Computed values

monoclinic yttrium oxide (C2/m, no. 12), at 600 K by r2SCAN => κ_lat (a axis) 2.4 W m⁻¹ K⁻¹, lattice thermal conductivity along the b axis 2.7 W m⁻¹ K⁻¹, lattice part of the thermal conductivity along c 2.3 W m⁻¹ K⁻¹
manganese aluminate spinel (Fd-3m, no. 227) by PBEsol+U (remark: without LO-TO splitting) => highest optical phonon frequency at Γ 754 cm^-1 [expt.: highest zone-centre phonon = 775 cm⁻¹ (single crystal, Raman)]
SSeSi (C2/m, no. 12), holes in the valence band by r2SCAN with spin–orbit coupling => highest power factor normalised by the relaxation time at 300 K 10 ×10¹⁰ W/(m K² s), highest power factor normalised by the relaxation time at 600 K 22 ×10¹⁰ W/(m K² s), highest power factor normalised by the relaxation time at 900 K 31 ×10¹⁰ W/(m K² s)
MnPd7 (Fm-3m) by r2SCAN => phonon contribution to the Helmholtz free energy (T = 50 K) 27 meV per atom, phonon contribution to the Helmholtz free energy (T = 100 K) 22 meV per atom, phonon contribution to the Helmholtz free energy (T = 200 K) 2 meV per atom, phonon contribution to the Helmholtz free energy (T = 298 K) -30 meV per atom, phonon contribution to the Helmholtz free energy (T = 600 K) -172 meV per atom, phonon contribution to the Helmholtz free energy (T = 1000 K) -419 meV per atom
Cr2MoO6 (P42/mnm) by r2SCAN+U and HSE06 => maximum polar LO phonon wavenumber 804 cm^-1
Cu2V2O7 (copper pyrovanadate) (Fdd2, no. 43) by PBEsol+U (remark: signs depend on the cell's orientation) => piezoelectric strain constant d15 6.4 pC/N, piezoelectric strain constant d24 2.3 pC/N, piezoelectric strain constant d31 -13.6 pC/N, piezoelectric strain constant d32 13.4 pC/N, piezoelectric strain constant d33 2.8 pC/N
SrSb2O6 (strontium metaantimonate) (P6_3/mcm, no. 193), at 300 K by r2SCAN => lattice thermal conductivity along the a axis within a single 100 nm grain 8.4 W m⁻¹ K⁻¹, lattice thermal conductivity κ_L of an individual 100 nm crystallite along the b axis 8.4 W m⁻¹ K⁻¹, κ_L ∥ c (within one 100 nm grain) 3.6 W m⁻¹ K⁻¹
Ca3P4Si2 (P2_1/c, no. 14), holes in the valence band by r2SCAN with spin–orbit coupling (remark: The undoped crystal's own electrons and holes change the coefficient by 10 μV/K or more up to 10¹⁸ per cm³ at 900 K, and the second set's often at heavier doping and lower temperature too. Those values hang on the gap, and on giving electrons and holes the same relaxation time. r2SCAN usually makes a gap too narrow. HSE06 gives these bands a gap of 1.52 eV) => thermopower at 600 K for a doping level of 1e+18 cm⁻³ 547 μV K⁻¹, thermopower at 600 K for a doping level of 1e+19 cm⁻³ 350 μV K⁻¹, thermopower at 600 K for a doping level of 1e+20 cm⁻³ 164 μV K⁻¹, thermopower at 600 K for a doping level of 1e+21 cm⁻³ 64 μV K⁻¹